Computed values

Within r2SCAN+D3(BJ), RbPaF6 (Cmme, #67) (remark: doubtful) is found to have a hole eff. mass (directional harmonic avg.) of 5.393 mₑ. CaCuAsF (P4/nmm, #129) (+0.5% axial strain in the [100] direction) was studied in MS1, where its electronic DOS in a window of about ±0.2 eV centered on the Fermi energy equals 0.316 states/eV per atom. C4H10Se (P21) (at 4 GPa) was studied in PET-OMAD-S+D3(BJ) (machine-learned potential), where its volume equals 7.1 A^3/atom. Ti2ZrSe5Te (P3m1) was studied in optPBE-vdW, where its electronic DOS in a window of about ±0.2 eV centered on the Fermi energy equals 0.279 states/eV per atom. Within SCAN, AgNaVF6 (F-43m) (remark: doubtful: it includes the strain energy of another functional's geometry) is found to have a formation energy of -2.58 eV/atom. Within HSE, BaPdP2 (Cmcm, #63) is found to have an electronic DOS in a window of about ±0.2 eV centered on the Fermi energy of 0.273 states/eV per atom. N (C2221) (at 1.5 GPa) was studied in rev-vdW-DF2, where its energy at which optical absorption first reaches 10 per micrometre equals 7.510 eV, its reflectance (589 nm) equals 4.264 %, its refractive index at a wavelength of 589 nm equals 1.520, its 589 nm extinction coefficient equals 0.000, its refractive index at a wavelength of 193 nm equals 1.760 and its 193 nm extinction coefficient equals 0.000. Measurements on N2 (solid) at ambient pressure find a refractive index of 1.22 (4 K). TiIrCoAl (F-43m) was studied in MACE-MPA-0 (machine-learned potential), where its lowest zone-centre optic mode frequency (negative when imaginary) equals 174.4 1/cm. Pd3Cd (Pm-3m, #221) was studied in GGA-PBEsol, where its compression modulus equals 169 GPa. Within r²SCAN, Ga4AlP5 (I-4m2, #119) (remark: doubtful) is found to have a refractive index at a wavelength of 193 nm of 1.618. MgMnF6 (Fm-3m, #225) (up-up-down-down spin configuration) was studied in GGA-PBEsol, where its ⟨d_NN⟩ equals 1.823 Å. Within GGA-PBEsol, CoPd2Ni6 (C2/m) is found to have an electronic DOS in a window of about ±0.2 eV centered on the Fermi energy of 1.371 states/eV per atom, a spin polarization around the Fermi energy of -77.82 % and a maximum site-projected spin moment of 1.958 μB. Within vdW-DF2, Ba3CaSn2O9 (P-3m1, #164) (under biaxial strain of -1% in the (10-10) plane) is found to have a volume of 16.3 A^3/atom. Within HSE, LuAu2 (P6/mmm) (+3.6% uniaxial strain along [0001], other dimensions held) is found to have a lowest zone-centre optic mode frequency (negative when imaginary) of 43.05 1/cm. MgHg4S2Se3 (R3m, #160) (under biaxial strain of -1.5% in the (0001) plane) was studied in BEEF-vdW, where its strain energy per atom equals 3.050 meV/atom and its average in-plane normal stress (+ tensile, − compressive) equals -1.103 GPa. Within r²SCAN, Sc5Ge3 (P6_3/mcm, #193) (+2.4% axial strain in the [1-100] direction) is found to have an average transverse strain of -0.459 %. Al3B4P5As2 (Imm2) was studied in GGA-PBEsol, where its volume equals 15.6 A^3/atom. Within LDA, GaBN2 (P-6m2, #187) (remark: doubtful) is found to have a hole eff. mass (directional harmonic avg.) of 0.523 mₑ. Within r2SCAN-L, Li2TiCl6 (P-31m, #162) (with the lattice vectors of Li2TiBr6) is found to have a calculated E_g of 2.36 eV. La9Co2Sn3 (P-3m1, #164) was studied in r²SCAN, where its volume equals 30.5 A^3/atom. LaSiO (R-3m) was studied in HSE, where its average electron effective mass equals 0.31 mₑ. Ti12Cu3Ni (I4/mmm, #139) was studied in r2SCAN+rVV10, where its volume equals 15.4 A^3/atom. Within r²SCAN, hafnium dioxide (Pbcn, #60) (-0.75% axial strain in the [001] direction) is found to have a volume of 12.1 A^3/atom. When unstrained HfO2 (P21/c) is measured, the volume is 11.53 Å³/atom (diffraction). Within GGA-PBEsol, ScW5 (C2/m) is found to have a compression modulus of 245 GPa.